{"formula": "Zr3Fe2Rh", "sg": "P4/mmm, No. 123", "xc": "DFT-PBEsol", "DOS within ~0.4 eV of EF [states/eV per atom]": 0.697, "near-EF spin polarization [%]": 27.28, "largest local spin magnetic moment μ_spin [μB]": 0.717}
{"formula": "Ti3Ni2Au3", "sg": "P-62m", "case": "Ta substituting for Ti, 1 in 9", "xc": "HISS", "remark": "doubtful: the average over energy may be far from the value at the Fermi level itself, and can even change the other way", "DOS within ~0.4 eV of EF [states/eV per atom]": 0.418}
{"formula": "Ti2VSe6", "sg": "C2/m, No. 12", "xc": "vdW-DF2", "DOS within ~0.4 eV of EF [states/eV per atom]": 0.502, "near-EF spin polarization [%]": 52.94, "largest local spin magnetic moment μ_spin [μB]": 1.232}
{"formula": "Nb2AlC MAX phase", "sg": "P63/mmc", "case": "F substituting for C, 1 in 8", "xc": "hybrid DFT (HSE06)", "DOS within ~0.4 eV of EF [states/eV per atom]": 0.261}
{"formula": "YZnGe", "sg": "P63/mmc", "xc": "MVS", "DOS within ~0.4 eV of EF [states/eV per atom]": 0.183}
{"formula": "Hf2NbSb", "sg": "P4/mmm", "case": "Ta substituting for Nb, 12.5% Ta", "xc": "DFT-PBEsol", "DOS within ~0.4 eV of EF [states/eV per atom]": 0.662}
{"formula": "CuAl3", "sg": "P-3m1", "case": "Si substituting for Al (site 3 of 7), 8.33% Si", "xc": "DFT-PBEsol", "DOS within ~0.4 eV of EF [states/eV per atom]": 0.382}
{"formula": "TaPt2SSe5", "sg": "Cm, No. 8", "case": "neutral Ta monovacancy (V_Ta), 36-atom cell", "xc": "HSE06+D3(BJ)", "DOS within ~0.4 eV of EF [states/eV per atom]": 0.147}
{"formula": "ZrTi2MoN2", "sg": "P2/m", "xc": "HISS", "DOS within ~0.4 eV of EF [states/eV per atom]": 0.307}
{"formula": "Ti4BN2", "sg": "Cmcm, No. 63", "case": "neutral N monovacancy (V_N), 42-atom cell", "xc": "DFT-PBEsol", "DOS within ~0.4 eV of EF [states/eV per atom]": 0.513}
{"formula": "AuNi5Te8", "sg": "I-4m2, No. 119", "case": "Zn substitutional on Ni (Zn_Ni) (4-fold site), 1 in 10", "xc": "DFT-PBEsol", "DOS within ~0.4 eV of EF [states/eV per atom]": 0.605}
{"formula": "V4MnAl", "sg": "P4/mmm", "xc": "vdW-DF-cx", "DOS within ~0.4 eV of EF [states/eV per atom]": 1.137}
{"formula": "Sr2Pd4CuGe3", "sg": "C222", "case": "Au substituting for Pd (site 2 of 3), 1 in 12", "xc": "DFT (r2SCAN)", "DOS within ~0.4 eV of EF [states/eV per atom]": 0.485}
{"formula": "HfZrAsP", "sg": "P-3m1, No. 164", "case": "Ta substitutional on Hf (Ta_Hf), 1 in 8", "xc": "r²SCAN+SOC", "DOS within ~0.4 eV of EF [states/eV per atom]": 0.265}
{"formula": "CuZnBi", "sg": "F-43m", "case": "Te substituting for Bi, 6.25% Te", "xc": "WC", "remark": "doubtful", "DOS within ~0.4 eV of EF [states/eV per atom]": 0.332}
{"formula": "PtAgCu8Al2", "sg": "P1, No. 1", "case": "Li substitutional on Ag (Li_Ag), 1 in 4", "xc": "HSEsol", "DOS within ~0.4 eV of EF [states/eV per atom]": 0.221}
{"formula": "Sc4FeRh3", "sg": "I4/mmm", "case": "neutral Rh vacancy (site 1 of 2), 32-atom cell", "xc": "HISS", "DOS within ~0.4 eV of EF [states/eV per atom]": 0.334}
{"formula": "Sr3Au4Al2", "sg": "C2/m", "xc": "DFT (r2SCAN)", "DOS within ~0.4 eV of EF [states/eV per atom]": 0.514}
{"formula": "IrIn5", "sg": "Pmma", "case": "neutral In vacancy (site 3 of 4), 24-atom cell", "xc": "r²SCAN+SOC", "DOS within ~0.4 eV of EF [states/eV per atom]": 0.402}
{"formula": "theta-Al2Cu", "case": "neutral Al on the Cu site (Al_Cu), 24-atom cell", "xc": "DFT (LDA)", "DOS within ~0.4 eV of EF [states/eV per atom]": 0.310}
{"formula": "HfTi2AlN", "sg": "Cmcm, No. 63", "case": "neutral B interstitial (B_i), 30-atom cell", "xc": "r²SCAN+SOC", "DOS within ~0.4 eV of EF [states/eV per atom]": 0.510}
{"formula": "VIr3", "sg": "Pm-3m", "case": "Fe substituting for Ir, 4.17% Fe", "xc": "vdW-DF3-opt1", "DOS within ~0.4 eV of EF [states/eV per atom]": 0.698}
{"formula": "Ag6InSn", "sg": "P-6m2, No. 187", "case": "Sb substitutional on Sn (Sb_Sn), 1 in 6", "xc": "DFT (r2SCAN)", "DOS within ~0.4 eV of EF [states/eV per atom]": 0.278}
{"formula": "Zr2NiSi3", "sg": "Fmmm, No. 69", "xc": "hybrid DFT (HSE06)", "DOS within ~0.4 eV of EF [states/eV per atom]": 0.203}
{"formula": "ZrTi2Nb2N5", "sg": "I4mm, No. 107", "case": "As substitutional on N (As_N) (next to 5 Ti and 1 Zr), 1 in 25", "xc": "DFT-PBEsol", "DOS within ~0.4 eV of EF [states/eV per atom]": 0.382}
{"formula": "Cr3Se8", "sg": "R-3, No. 148", "case": "neutral Se monovacancy (V_Se) (4-fold site), 33-atom cell", "xc": "DFT (r2SCAN)", "DOS within ~0.4 eV of EF [states/eV per atom]": 0.129, "near-EF spin polarization [%]": 11.91, "total spin magnetic moment of the cell [μB]": 26.05, "largest local spin magnetic moment μ_spin [μB]": 3.289}
{"formula": "NbRu5NiAl5", "sg": "I-4m2, No. 119", "case": "neutral Ru monovacancy (V_Ru) (next to 6 Al, 2 Nb and 6 Ru), 24-atom cell", "xc": "DFT (r2SCAN)", "DOS within ~0.4 eV of EF [states/eV per atom]": 0.342}
{"formula": "CsCl-type neptunium monoarsenide", "sg": "Pm-3m, No. 221", "measured": "NpAs (Fm-3m): ordered moment = 2.5 μB (for Np)", "xc": "LDA (VWN)", "DOS within ~0.4 eV of EF [states/eV per atom]": 2.634, "near-EF spin polarization [%]": 87.55, "largest local spin magnetic moment μ_spin [μB]": 3.516}
{"formula": "Fe5Al", "sg": "P4/mmm", "case": "In substituting for Al, 1 in 4", "xc": "DFT-PBEsol", "DOS within ~0.4 eV of EF [states/eV per atom]": 1.135, "near-EF spin polarization [%]": 11.14, "total spin magnetic moment of the cell [μB]": 37.52, "largest local spin magnetic moment μ_spin [μB]": 2.243}
{"formula": "Ni5InP", "sg": "P4/mmm, No. 123", "case": "S substitutional on P (S_P), 1 in 4", "xc": "DFT-PBEsol", "remark": "doubtful: the average over energy may be far from the value at the Fermi level itself, and can even change the other way", "DOS within ~0.4 eV of EF [states/eV per atom]": 0.437}
{"formula": "ScTaC2", "sg": "Pmmn, No. 59", "case": "B substitutional on C (B_C) (next to 2 Sc and 4 Ta), 6.25% B", "xc": "DFT (r2SCAN)", "DOS within ~0.4 eV of EF [states/eV per atom]": 0.176}
{"formula": "1T-niobium disulphide", "xc": "HLE17", "DOS within ~0.4 eV of EF [states/eV per atom]": 0.600}